Computed values

Calculations on InPS$_{4}$ (space group I$\bar{4}$, #82) with G0W0 with spin-orbit coupling yield a computed band gap of 3.91 eV. Measurements on it find a band gap of 3.44 eV.